Calculated properties

With r²SCAN, we obtain for rhombohedral B2KLaNa2Pd6 [R3m] a volume of 19 Å³ per atom. With r²SCAN, we obtain for orthorhombic MoNi2Ta3 [Fmm2] a volume of 15 Å³ per atom. Calculations on CsSrSb [P4/nmm] with HSE06+D3 yield a volume of 45 Å³ per atom. With r2SCAN+rVV10, we obtain for cubic CuPt6Te [Fm-3m] a volume of 16 Å³ per atom. With r²SCAN, we obtain for Nb8Rh8GaGe7 [F-43m] a volume of 17 Å³ per atom. Calculations on tetragonal Pt5TaZn [P4/mmm] with GGA-PBEsol yield a volume of 16 Å³ per atom. Calculations on triclinic Hf2N9Sc8 [P-1] with r²SCAN yield a volume of 12 Å³ per atom. In the lab, BaO11Ti5 (P21/c) shows a volume of 11.77 Å³/atom (diffraction). Calculations on monoclinic BaO11Ti5 [P21/c] with HSE yield a volume of 12 Å³ per atom. Calculations on Na2Zn2Al7P9 [Imm2] with LAK yield a volume of 21 Å³ per atom. Calculations on cubic BMg2Pt6 [Fm-3m] with r²SCAN yield a volume of 15 Å³ per atom. With r²SCAN, we obtain for cubic Rh7W [Fm-3m] a volume of 14 Å³ per atom. With r²SCAN, we obtain for tetragonal Au3Co2Ta3 [P4/mmm] a volume of 16 Å³ per atom. With r2SCAN+rVV10, we obtain for monoclinic Ca3Li4N6Si2 [C2/m] a volume of 11 Å³ per atom. With r²SCAN, we obtain for cubic O4Sr3Yb [Pm-3m] a volume of 16 Å³ per atom. Calculations on rhombohedral As2Ba6Cd2S5 [R-3m] with r2SCAN+rVV10 yield a volume of 31 Å³ per atom. With PBE0, we obtain for Sr16YHf7O32 [Pm] a volume of 15 Å³ per atom. Calculations on Y8C3N [R-3m] with r2SCAN+rVV10 yield a volume of 22 Å³ per atom. Calculations on rhombohedral CmGe26Si26P [R3m] with r²SCAN yield a volume of 22 Å³ per atom. Calculations on tetragonal Bi2Pb2Pt [P4bm] with r2SCAN+rVV10 yield a volume of 27 Å³ per atom. As measured, Pt3Tm (Pm-3m) has a volume of 16.48 Å³/atom (diffraction). With r²SCAN, we obtain for AuCu3-type Pt3Tm a volume of 17 Å³ per atom. Calculations on Ag47InS24 [Amm2] with r2SCANh yield a volume of 21 Å³ per atom. In experiments on Dy2O3 (Ia-3), the volume is 15.01 Å³/atom (diffraction). With r²SCAN, we obtain for Dy2O3 [P3m1] a volume of 13 Å³ per atom. With r2SCAN+U, we obtain for tetragonal AlCaCeO4 [I4mm] a volume of 12 Å³ per atom. With r²SCAN, we obtain for rhombohedral Al3Bi2C5Zr4 [R3m] a volume of 16 Å³ per atom.